DFT results

crystal  space group  system  measured  functional  result
ordered Y2PTe0.25Se0.75  No. 44  pressure: 2 GPa  -  DFT-r2SCAN  lattice parameter along the a axis 3.998 Å; unit-cell parameter b 27.40 Å; lattice constant c 6.922 Å; mass per unit volume 5.254 g/cm3; average nearest-neighbor distance 2.810 Å; shortest P–neighbor distance in the first coordination shell 2.739 Å
WMo2ReS8  -  nanosheet, uniaxial Δa/a_0 = -1%, with a the shortest lattice vector  -  DFT-r2SCAN  lattice parameter along the a axis 3.209 Å; unit-cell parameter b 11.08 Å; average nearest-neighbor distance 2.395 Å; thickness between the outermost atoms 3.098 Å; shortest S–neighbor distance in the first coordination shell 2.379 Å; largest S–ligand distance in the first coordination shell 2.413 Å
Cu4Zr2Te5S  Cm  +1.5% biaxial strain in the (001) plane  -  DFT-HSE06  lattice parameter along the a axis 20.36 Å; unit-cell parameter b 4.118 Å; lattice constant c 7.237 Å; mass per unit volume 6.122 g/cm3; average nearest-neighbor distance 2.556 Å; shortest S–neighbor distance in the first coordination shell 2.290 Å
K2SrTa2O7  I4/mmm  -  a = 3.986, c = 21.785 Å (diffraction)  DFT-PBEsol  lattice parameter along the a axis 3.976 Å; lattice constant c 21.72 Å; mass per unit volume 6.188 g/cm3; average nearest-neighbor distance 2.142 Å
La2IrO5  No. 87  -  -  DFT-r2SCAN  lattice parameter along the a axis 9.110 Å; lattice constant c 5.699 Å; mass per unit volume 7.723 g/cm3; average nearest-neighbor distance 2.102 Å; shortest Ir–neighbor distance in the first coordination shell 1.931 Å; largest Ir–ligand distance in the first coordination shell 1.931 Å
AlB2-type yttrium disilicide  -  under uniaxial strain of -2% in the [0001] direction  unstrained YSi2 (AlB2 type, P6/mmm): a = 3.85, c = 4.14 Å; unstrained YSi2 (hexagonal, P6/mmm): density = 4.265 g/cm³ (X-ray)  DFT-r2SCAN  lattice parameter along the a axis 4.097 Å; lattice constant c 3.902 Å; mass per unit volume 4.247 g/cm3; average nearest-neighbor distance 2.599 Å; shortest Y–neighbor distance in the first coordination shell 3.066 Å; largest Y–ligand distance in the first coordination shell 3.066 Å
Cd3BeS2Te2  No. 6  (001) in-plane biaxial strain of -0.75%  -  DFT-HSE06  lattice parameter along the a axis 7.240 Å; unit-cell parameter b 4.196 Å; lattice constant c 7.466 Å; mass per unit volume 5.185 g/cm3; average nearest-neighbor distance 2.409 Å; shortest Te–neighbor distance in the first coordination shell 2.449 Å
Al4InGaP4As2  Cm  +3% uniaxial strain along [001]  -  DFT-r2SCAN  lattice parameter along the a axis 20.65 Å; unit-cell parameter b 3.929 Å; lattice constant c 7.074 Å; mass per unit volume 3.502 g/cm3; average nearest-neighbor distance 2.401 Å; shortest Al–neighbor distance in the first coordination shell 2.355 Å